Simulation summary

formula & space group & system & theory & remark & result & observed \\
\hline
RuAlCl6 & R-3m & +2% uniaxial strain along [0001] & optPBE-vdW & not the ground state & magnetic moment 0.00 μ_B/atom & - \\
Cd3Hg2Zn3S8 & P3m1 & - & GGA-PBEsol & - & electron band mass 0.09 mₑ & - \\
Hg3Te2Cl2 & I2_13 & - & r²SCAN & without LO-TO splitting & highest phonon wavenumber at q = 0 (without LO–TO splitting) 184 1/cm & - \\
zinc molybdenum oxide & P2/c & uniaxial strain ε = -1.5% along [001] & r2SCAN+D3(BJ)-ATM & - & mean atomic volume 10.8 Å³/atom & unstrained ZnMoO4 (P-1): volume 14.27 Å³/atom (diffraction) \\
HfZr4Zn3 & P4/mmm & - & DFT-LDA & doubtful: it includes the strain energy of another functional's geometry & formation energy per atom -0.22 eV atom⁻¹ & - \\
BaMgTiSe4 & P4/nbm & - & r2SCAN+SOC & - & theoretical minimum direct band gap 2.289 eV & - \\
AuAgSn & F-43m & - & DFT-LDA & - & formation energy per atom -0.09 eV atom⁻¹ & - \\
W3Mo & P4/mmm & - & LAK & - & mean density of states in a window of roughly ±0.2 eV centred on EF 0.423 states/eV per atom; Fermi velocity averaged over the Fermi surface 6.458 10⁵ m/s & - \\
SbFeO3 & Pm & - & r²SCAN & not the ground state & magnetic moment 1.00 μ_B/atom & - \\
Be2SnSiP4 & I-4 & (001) plane strained biaxially by +1% & GGA-PBEsol & - & mean atomic volume 18.2 Å³/atom & - \\
In3AlAs2Bi2 & Fmm2 & - & r²SCAN & - & mean atomic volume 31.6 Å³/atom & - \\
Ba2Au2Sn & Immm & (100) plane strained biaxially by +1.5% & MACE-MPA-0 (machine-learned potential) & - & mean atomic volume 31.9 Å³/atom & - \\
tantalum monoarsenide & I4_1md & - & HSE12s & without LO-TO splitting & highest phonon wavenumber at q = 0 (without LO–TO splitting) 265 1/cm & highest zone-centre phonon 260.9 cm⁻¹ (non-centrosymmetric body-centred tetragonal, single crystal, 300 K, polarized Raman scattering) \\
HfSi3C4 & Amm2 & using the TiSi3C4 cell parameters & DFT-LDA & - & theoretical minimum direct band gap 1.654 eV & - \\
SrBiBS4 & C2/m & - & r²SCAN & - & theoretical band-gap energy 2.12 eV & - \\
AgCuIn4 & P4/mmm & - & DFT-LDA & - & lowest zone-center optical phonon frequency (negative if imaginary) 71.15 1/cm & - \\